Task: estimate the r2SCAN+U result for NaPr2Cl6 (P4_2/m).
Answer: volume 25 Å³ per atom

Task: estimate the r2SCAN+rVV10 result for LaNbS4 (I4/mcm).
Answer: volume 30 Å³ per atom

Task: estimate the r2SCAN meta-GGA result for Ca7B2 (Fmm2).
Answer: volume 34 Å³ per atom

Task: estimate the r2SCAN meta-GGA result for MgInSi (I4/mmm).
Answer: volume 21 Å³ per atom

Task: estimate the r2SCAN meta-GGA result for KNaAg2(NO3)2F2 (Imm2).
Answer: volume 14 Å³ per atom

Task: estimate the r2SCAN+rVV10 result for MgPdInSb3 (P21).
Answer: volume 25 Å³ per atom

Q: What does r2SCAN meta-GGA give for Hf2O3(CO3) (P321)?
A: The volume is 12 Å³ per atom.

Q: What does r2SCAN meta-GGA give for Cu7O3 (C2/c)?
A: The volume is 11 Å³ per atom.

Q: What does r2SCAN+rVV10 give for P2S7 (P-1)?
A: The volume is 24 Å³ per atom.

Task: estimate the r2SCAN meta-GGA result for SrCr3Ga5 (P4/nmm).
Answer: volume 18 Å³ per atom

Q: What does r2SCAN+U give for Fe4W2O9 (C2)?
A: The volume is 11 Å³ per atom.

Task: estimate the r2SCAN meta-GGA result for InRhTiO5 (P-1).
Answer: volume 12 Å³ per atom

Task: estimate the r2SCAN+rVV10 result for Hg4PoTe3 (I-42m).
Answer: volume 36 Å³ per atom

Q: What does r2SCAN meta-GGA give for Sc2HfO5 (C2/c) (no spin)?
A: The volume is 12 Å³ per atom.

Task: estimate the r2SCAN+U result for NiGaO3 (Pnma).
Answer: volume 10 Å³ per atom

Q: What does r2SCAN meta-GGA give for MgBe2N2 (P-4m2)?
A: The volume is 9 Å³ per atom.
In experiments on MgBe2N2 (P-3m1), the volume is 7.70 Å³/atom (diffraction).